Calculated properties

Within hybrid DFT (HSE06), Cu substituting for Mg in chalcopyrite MgSiAs2 (space group I-42d) (1 in 16) is found to have a theoretical widest band gap in the vicinity of the Fermi level of 1.178 eV, a net spin magnetization integrated over the cell of 1 μ_B and a largest local spin magnetic moment μ_spin of 0.206 μ_B. Experiment gives undoped MgSiAs2 (I-42d) a band gap of 1.83 eV.
Within DFT (LDA), AlB2-type GdB2 is found to have a net magnetic moment μ of 2.47 μB/atom.
Within hybrid DFT (HSE06), the (10-10) surface of LaPt2Ga (space group P63/mmc) (15.2 Å film) is found to have a N(E) within ~0.2 eV of E_F of 0.440 states/eV per atom.
Within DFT (PBEsol), a Sn substitutional on As (12-fold site) in Ca2Mg5As3N2 (space group No. 139) (1/12 substitution) is found to have a substitutional energy of 1.26 eV.
Within DFT (r2SCAN), Li2HgHF6 (100) (space group No. 12) (11.2 Å thick film) is found to have an ionization energy of 7.95 eV.
Within hybrid DFT (HSE06), VHfNbC3 (11-20) (space group No. 156) (9.4 Å thick film) is found to have a WF of 3.61 eV.
FePt2Zn (110) (space group No. 123) (3.9 Å thick film) was studied in hybrid DFT (HSE06), where its theoretical E_g equals 0.00 eV.
Within PET-MAD-S 1.6+D3(BJ) (machine-learned potential), BaTa2O6 (space group No. 162) is found to have an average volume per atom of 15.4 Å^3/atom.
Within MACE-MPA-0 (machine-learned potential), Ta4IrPdNi2Si8 (space group No. 8) (remark: doubtful: it relaxed to a cell whose proportions differ from the given one's by over 8%) is found to have a bulk elastic modulus of 148 GPa.
Within MS1, the (100) surface of ThRuSi3 (space group I4mm) (8.4 Å film) is found to have a WF of 3.94 eV.
A Ga substitutional on Al in TaAl (space group No. 141) (1/18 substitution) was studied in hybrid DFT (HSE06), where its substitutional energy equals 0.11 eV.
A neutral vacancy on the As sublattice in CdIn2SiAs4 (space group No. 121) (cell size N_atoms = 32) was studied in DFT (PBEsol), where its theoretical widest band gap in the vicinity of the Fermi level equals 0.218 eV and its theoretical E_gap (HOMO-LUMO) equals 0.000 eV.
Within mTASK, LaIrAuAl5 (010) (space group No. 44) (11.0 Å thick film) is found to have a theoretical E_g of 0.00 eV.
Within hybrid DFT (HSE06), the (100) surface of W2P3 (space group C2/m) (10.4 Å film) is found to have a N(E) within ~0.2 eV of E_F of 0.269 states/eV per atom.
A neutral Co-on-Au antisite in Sr2CoAuN (space group No. 123) (30-atom host supercell, chemical potentials taken from the elemental phases) was studied in r²SCAN+rVV10 (remark: doubtful: it includes the strain energy of another functional's geometry), where its E_form equals 2.34 eV.
A neutral Hf-on-Sn antisite in Hf6RhSn2 (space group P-62m) (27-atom cell, from the pure elements) was studied in DFT (r2SCAN), where its E_form equals 1.50 eV.
RuCo2Ni (space group No. 160) was studied in DFT (PBEsol), where its formation energy from the elements equals 0.14 eV per atom.
Within r²SCAN+SOC, a neutral Ta-on-Mo antisite in TaNb6MoC4 (space group P3m1) (48-atom cell) is found to have a N(E) within ~0.4 eV of E_F of 0.386 states/eV per atom.
Within r²SCAN+SOC, an In substitutional on Al in Ag2ZnAlTe4 (space group No. 82) (1/4 substitution) (remark: doubtful: it includes the strain energy of another functional's geometry) is found to have a substitutional energy of 0.25 eV.
Within rVV10, a neutral Si interstitial in Sn8GeSi7 (space group P-4) (32-atom cell, from the pure elements) (remark: doubtful: it includes the strain energy of another functional's geometry) is found to have an E_form of 2.82 eV.
Within DFT (r2SCAN), a Cu substitutional on Mn (site 1 of 2) in Ti4Mn3Rh (space group No. 47) (1/12 substitution) (remark: doubtful) is found to have a substitutional energy of 0.53 eV.
Within DFT (r2SCAN), PbSi2Ge3 (space group No. 20) is found to have a polycrystalline shear modulus in the Voigt-Reuss-Hill approximation of 47.70 GPa, a Hill Young's modulus E_H of 115.8 GPa, a ν (Hill average) of 0.213, a polycrystalline longitudinal sound velocity of 4.871 km s⁻¹, a polycrystalline transverse sound velocity of 2.940 km s⁻¹ and an elastic Debye temperature θ_D of 334.9 K.
Within DFT (PBEsol), K2CdP2O7 (space group No. 15) is found to have a theoretical widest band gap in the vicinity of the Fermi level of 3.952 eV and a theoretical E_gap (HOMO-LUMO) of 3.952 eV.
Within hybrid DFT (HSE06), a neutral Y vacancy in LiYPo2 (space group R-3m) (28-atom cell, from the pure elements) (remark: doubtful: it includes the strain energy of another functional's geometry) is found to have an E_form of 6.11 eV.